DFT results

formula, symmetry, case, lab value, method, remark, result
In3GaTe4, P3m1, -1% biaxial strain in the (0001) plane, -, PBE+D3(BJ), doubtful: the gap is so narrow that the bands may be inverted, hole effective mass m_h* harmonically averaged over directions 0.104 m0
In4AlSbAs6, C222, -, -, DFT (PBE), -, N(E) within ~0.4 eV of E_F 0.201 states/eV per atom
In₂AgNaS₄, "C2/m, no. 12", external pressure of 2 GPa, -, HSE06@PBE, -, calculated E_g (direct) 2.139 eV
rock-salt BP, -, -, "BP (F-43m): formation enthalpy -115 kJ/mol (give or take 0.024, from β-rhombohedral boron and white phosphorus, at 298 K, by fluorine combustion calorimetry)", DFT (PBE), doubtful: it includes the strain energy of another functional's geometry, formation energy 0.64 eV per atom